First-principles data

rock-salt lead telluride (space group Fm3̄m, cubic)
functional: PBE0
calculated band gap: 1.74 eV
lab value: band gap = 0.31 eV (direct)

ScTi2V (space group Pmm2)
functional: PET-OMat-S (machine-learned potential)
remark: without LO-TO splitting
highest zone-center phonon: 231 cm⁻¹

InPGe (space group P6₃/mmc, hexagonal), in the InBGe lattice
functional: r²SCAN+SOC
density of states within about 0.2 eV of the Fermi level: 0.395 states/eV per atom

In₄TeSeS₂, 2D form, uniaxial strain of -2% in the sheet plane, transverse to the shortest primitive vector
functional: SevenNet-0 (machine-learned potential)
energy relative to the unstrained cell: 1.396 meV/atom
uniaxial stress, positive in tension: -0.594 N/m

AuCuSb2 (space group P-3m1)
functional: PBEsol
volume: 21.0 Å³ per atom

rutile titanium dioxide (space group P4₂/mnm, tetragonal), -1.5% equibiaxial strain in (001)
functional: PBE0
calculated band gap: 4.03 eV
lab value: unstrained TiO2 (rutile, P42/mnm): band gap = 3.0 eV (bulk)

InGa5Te6, sheet
functional: LDA
electron effective mass: 0.29 electron masses

AuLi₃ (space group P4/mmm, tetragonal)
functional: PBEsol
density: 4.709 g/cm³
mean distance to the nearest neighbour: 2.551 Å
lattice constant a: 2.715 Å
lattice constant c: 10.42 Å
mean distance from the Li site to its first shell of neighbours: 2.660 Å

Bi₅SbS₉, 2D form, biaxial in-plane strain ε = +2%
functional: PBEsol
ionization energy: 6.16 eV

CdZrO₃ (cadmium zirconate) (space group R3c, rhombohedral), -3% strain applied along the [11̄00] axis
functional: PBE
electron effective mass: 0.42 electron masses

Pd3Al7 (space group Im-3m)
functional: LDA
density: 5.213 g/cm³
mean distance to the nearest neighbour: 2.535 Å
lattice constant a: 8.651 Å
mean distance from the Pd site to its 9 nearest neighbours: 2.558 Å

WHfSTe₃ (space group P3̄m1, trigonal)
functional: SevenNet-l3i5 (machine-learned potential)
remark: doubtful: it includes the strain energy of another functional's geometry
formation energy: -0.60 eV per atom

HfZrTiSiO8 (space group P2), +1% biaxial strain in the (100) plane
functional: MACE-MPA-0+D3(BJ) (machine-learned potential)
volume: 12.2 Å³ per atom

TiSi₂O₆ (space group C222, orthorhombic)
functional: PBE
volume: 16.0 Å³ per atom

NiO (nickel oxide) (space group R3̄m, rhombohedral), -2.4% strain applied along the [0001] axis
functional: revPBE
hole mass (harmonic mean over directions): 1.081 m_e
largest spin moment on one atom: 1.341 μB
lab value: unstrained NiO (NaCl type, rhombohedrally distorted, R-3m): ordered moment = 1.8 μB (for Ni); unstrained NiO (rocksalt, Fm-3m): hole mass = 6 m_e

MnFe₂PtNi₈ (space group Pmmm, orthorhombic)
functional: WC
volume: 11.2 Å³ per atom

SnSe (tin selenide), 2D form, biaxial in-plane strain ε = +2%
functional: WC
electron affinity: 3.67 eV

GaAlO₃ (space group R3̄, rhombohedral), ordering with R3̄ symmetry, 38% of pairs unlike
functional: SevenNet-0 (machine-learned potential)
volume: 9.4 Å³ per atom

Li2PdAl (space group F-43m)
functional: revPBE
volume: 14.6 Å³ per atom
lab value: volume = 13.72 Å³/atom (diffraction)

Pb4SiGe5 (space group Imm2)
functional: PET-OMAD-S (machine-learned potential)
shear modulus (Hill average): 16.13 GPa
Young's modulus (Hill average): 43.20 GPa
Poisson's ratio (Hill average): 0.339
longitudinal speed of sound in a polycrystal: 3.094 km/s
transverse speed of sound in a polycrystal: 1.527 km/s
elastic Debye temperature: 165.6 K

RbMg₂AsSe (space group I4̄m2, tetragonal), -0.5% equibiaxial strain in (001)
functional: PET-OMAD-S+D3(BJ) (machine-learned potential)
lowest optical phonon at the zone centre (negative if imaginary): 23.62 cm⁻¹

Fe₂Pt₃Pd₃ (space group P4̄m2, tetragonal)
functional: PET-OMat-S (machine-learned potential)
elastic constant C44: 101.6 GPa
Poisson's ratio (Hill average): 0.317
longitudinal speed of sound in a polycrystal: 4.336 km/s
transverse speed of sound in a polycrystal: 2.246 km/s
elastic Debye temperature: 305.0 K

CoTiO₂Br₂, 2D form
functional: LDA
magnetic moment: 0.50 μB per atom

CdI2-type hafnium diselenide, +0.5% equibiaxial strain in (0001)
functional: vdW-DF2
hole mass (harmonic mean over directions): 0.610 m_e
energy relative to the unstrained cell: 0.540 meV/atom
mean in-plane stress, positive in tension: 0.592 GPa

Fe₂NiB (space group I4̄, tetragonal), +1% equibiaxial strain in (001)
functional: PBEsol
volume: 9.3 Å³ per atom

B₄As₃Sb (space group Cm, monoclinic), -3% equibiaxial strain in (001)
functional: PBEsol
energy relative to the unstrained cell: 26.86 meV/atom
mean in-plane stress, positive in tension: -10.17 GPa

Bi₄S₃Te₃ (space group R3m, rhombohedral), +1% equibiaxial strain in (0001), other strain components zero
functional: PBE+D3(BJ)
calculated band gap: 0.30 eV
lab value: unstrained Bi2Te1.5S1.5 (alloy, R-3m): band gap = 0.2 eV (ARPES at 10-80 K)

Cr₂OSI₂ (space group Pmm2, orthorhombic), pressure: 3 GPa
functional: r²SCAN+rVV10
lattice constant a: 3.521 Å
lattice constant b: 4.375 Å
lattice constant c: 8.380 Å
density: 5.220 g/cm³
mean distance to the nearest neighbour: 2.344 Å
shortest distance from Cr to its first shell of neighbours: 2.145 Å

Hf₄Ti₂SiGeO₁₆ (space group P4̄m2, tetragonal)
functional: PBEsol
formation energy: -3.16 eV per atom

Zn₂HfPbO₆ (space group R3, rhombohedral)
functional: rSCAN
remark: doubtful: it includes the strain energy of another functional's geometry
formation energy: -2.12 eV per atom

Sn₄S₂SeTe (space group Pm, monoclinic), -1% equibiaxial strain in (100)
functional: rev-vdW-DF2
lattice constant a: 4.658 Å
lattice constant b: 4.119 Å
lattice constant c: 11.48 Å
density: 5.618 g/cm³
mean distance to the nearest neighbour: 2.704 Å
shortest distance from S to its first shell of neighbours: 2.619 Å

NaHTeO₄ (space group P2₁/c, monoclinic)
functional: r²SCAN
calculated smallest direct gap: 3.045 eV